Computed values

At the PET-MAD-S 1.6+D3(BJ) (machine-learned potential) level, LiH4WNS4 (I-4) shows an average volume per atom of 16.8 A^3/atom. According to DFT-PBEsol, WMo2 (P-1) (+3% biaxial strain in the (010) plane) has an average volume per atom of 16.0 A^3/atom. At the DFT-HSE06 level, tetragonal ZrAu5Sb (P4/mmm, #123) shows an average volume per atom of 20.5 A^3/atom. According to SevenNet-l3i5 (machine-learned potential), tetragonal Y3Co2Ga (P4/mmm, #123) has an average volume per atom of 20.2 A^3/atom. According to MACE-MPA-0 (machine-learned potential), triclinic ordered In0.5Ga0.5SbO4 (P-1, #2) has an average volume per atom of 11.9 A^3/atom. At the r²SCAN+rVV10 level, SnSe (P3m1) shows an average volume per atom of 30.5 A^3/atom. As measured, SnSe (Fm-3m) has a volume of 27.27 Å³/atom (diffraction). According to DFT-HSE06, orthorhombic Li4CuNF2 (Immm, #71) has an average volume per atom of 11.9 A^3/atom. At the r²SCAN+D4 level, In2AsP (P4/mmm) shows an average volume per atom of 21.6 A^3/atom. At the DFT-r2SCAN level, ScW5 (P2/m) shows an average volume per atom of 16.4 A^3/atom. According to AM05, tetragonal NbNi (P4/nmm, #129) has an average volume per atom of 14.1 A^3/atom. According to PET-OMat-S (machine-learned potential), monoclinic Y2Co2RhGe (C2/m, #12) has an average volume per atom of 16.6 A^3/atom. At the DFT-r2SCAN level, monoclinic LaHS2 (P21/m, #11) shows an average volume per atom of 22.4 A^3/atom.